We ran LDA on a 2D sheet of 2H-WSSe (3 layers thick) and found that its m_h* (harmonic average over directions) is 1.029 m₀.
We ran HSE06@PBE on a (001)-oriented c-elemental silicon surface (H-capped slab of thickness 10.9 Å) and found that its conduction band minimum below the vacuum level is 3.54 eV.
We ran PBE+D3(BJ) on the neutral antimony vacancy in tetradymite-type Sb2SeTe2 (35-site supercell) and found that its mean radial displacement of the defect's first coordination shell (positive outward) is -0.018 angstrom and its largest host-atom relaxation distance is 0.097 angstrom.
We ran PET-OMat-S+D3(BJ) (machine-learned potential) on Cd substituting for Al in CuAu-ordered AlGaAs2 [P-4m2] (1 in 8) and found that its substitutional energy is 1.22 eV.
We ran PBE on a neutral carbon antisite on the nitrogen site (site 5 of 5) in Zr3Hf3CN5 [Cm] (36 atoms per supercell, pure elements as reference) and found that its defect formation enthalpy ΔH_f is 1.89 eV.
We ran r2SCAN+D4 on Ag2KAsO4 [I-42m] and found that its formation enthalpy is -1.17 eV/atom.
We ran PET-MAD-S 1.6 (machine-learned potential) on a (100)-oriented Zn3Cd2Se4Te surface [Imm2] (film 4.2 angstroms in thickness) and found that its surface energy σ is 0.31 J/m^2.
When a 2D sheet of Zr3HfSe4Te3S is calculated with PBEsol, the workfunction is 5.05 eV.
When zirconium incorporated on the lutetium sublattice in rock-salt lutetium monoselenide (1 of 16 replaced) is calculated with PET-OMAD-S (machine-learned potential), the substitutional energy is -0.58 eV.
When a (001)-oriented Mo2TiSi6 surface [C222] (film 19.5 angstroms in thickness) is calculated with PET-OMat-S (machine-learned potential), the surface energy σ is 1.81 J/m^2.
When Br substituting for S (site 5 of 6) in W3MoS6Se2 [Pm] (1 in 12) is calculated with PBE+D3(BJ), the substitutional energy is 1.63 eV.
We ran PW91 on magnesium incorporated on the iron sublattice in AlFeLa2O6 [R-3] (1 of 4 replaced) (remark: doubtful: the moment doesn't fit the electron count, so bands are partly filled on this k-mesh) and found that its total spin magnetic moment of the cell is 10.76 μ_B and its maximum spin magnetic moment on a single atom is 2.925 μ_B.
When a (110)-oriented WGeSi surface [I4mm] (film 6.9 angstroms in thickness) is calculated with rev-vdW-DF2 (remark: doubtful: it includes the strain energy of another functional's geometry), the surface energy σ is 2.21 J/m^2.
When a sheet of Zn6P3I2Cl is calculated with PBE (remark: doubtful), the E_vac − E_VBM is 3.84 eV.
In experiments on GaP (zinc-blende, F-43m), the surface energy is 1.9 J/m² ((110) face). We ran PBE+D3(BJ) on the (10-10) surface of wurtzite GaP [P63mc] (6.7 Å film) (remark: doubtful: it includes the strain energy of another functional's geometry) and found that its surface energy σ is 0.90 J/m^2.
We ran HSE06@PBE on a 2D sheet of Mo3S4Se2 [Cm] (2 layers thick) and found that its calculated energy band gap is 1.58 eV.
We ran PET-MAD-S 1.6 (machine-learned potential) on AlGa2PAs2 [Imm2] (remark: without LO-TO splitting) and found that its highest Γ-point phonon frequency is 406 cm⁻¹.
We ran PBE on a (010)-oriented Al3CuCoRu surface [Amm2] (film 6.2 angstroms in thickness) and found that its net magnetization is 0.02 μ_B/atom.
When Bi2S3 (Pnma) is measured, the formation enthalpy is -143.1 kJ/mol (298 K, tabulated standard enthalpy of formation). When bismuthinite (bismuth trisulfide) [Pnma] is calculated with PET-OMat-S (machine-learned potential), the formation enthalpy is -0.35 eV/atom.
When a neutral Sn-on-Se antisite in TiSnS3Se [P3m1] (24-atom cell, from the pure elements) is calculated with LDA (remark: doubtful: it includes the strain energy of another functional's geometry), the defect formation enthalpy ΔH_f is 1.71 eV.
We ran HSE06@PBE on Al4AsPSb2 [Pm] and found that its calculated energy band gap is 1.32 eV.
We ran RPBE on the (100) facet of manganese monophosphide (MnP) [Pnma] (film 7.7 angstroms in thickness) and found that its workfunction is 4.69 eV.
When a (001)-oriented SiGe surface [Pmma] (H-capped slab of thickness 16.8 Å) is calculated with vdW-DF2, the E_vac − E_VBM is 5.01 eV.
We ran PBEsol on a (001)-oriented Be2Na2O3 surface [P21/c] (film 12.3 angstroms in thickness) and found that its E_vac − E_VBM is 4.68 eV.
When the (001) surface of brezinaite (Cr3S4) [C2/m] (16.2 Å film) is calculated with PW91, the density of states N(E) averaged over approximately E_F ± 0.2 eV is 0.325 states/eV per atom, the spin polarization near the Fermi level is 53.61 % and the maximum spin magnetic moment on a single atom is 3.480 μ_B.
We ran SevenNet-0 (machine-learned potential) on MnFe3Co2Ni10 [Pmm2] (close pair) (remark: doubtful: the cells may differ in a second way, such as a distortion that only some of them made, so their differences needn't come from the stated change) and found that its pair interaction energy (negative = attractive) is -0.228 eV.
When Cd3ZnBe2Te6 [P1] is calculated with PBEsol, the volume is 28.6 Å3/atom.
We ran PBEsol on SnRh3La3Sb2 [Amm2] and found that its volume is 22.2 Å3/atom.
We ran PBE on the (110) facet of germanium(IV) selenide (GeSe2) [I-42d] (film 12.9 angstroms in thickness) and found that its E_vac − E_VBM is 6.12 eV.
In the lab, MoTe2 (P63/mmc) shows an ionisation energy of 4.9 eV ((0001) face, photoemission). When a 2D sheet of hexagonal molybdenum(IV) telluride (2 layers thick) is calculated with rev-vdW-DF2, the E_vac − E_VBM is 5.03 eV.
We ran LDA on gold incorporated on the lead sublattice in a sheet of PbFI (+1.5% in-plane biaxial strain, 1 in 8 substituted) (remark: doubtful) and found that its total spin magnetic moment of the cell is 0.066 μ_B and its maximum spin magnetic moment on a single atom is 0.016 μ_B.
Experimentally, CaTe (Fm-3m) has an electron affinity of 3.53 eV (temperature dependence of conductivity and thermionic emission). When the (110) surface of rock-salt CaTe [Fm-3m] (6.7 Å film) is calculated with HSE06, the conduction band minimum below the vacuum level is 2.67 eV.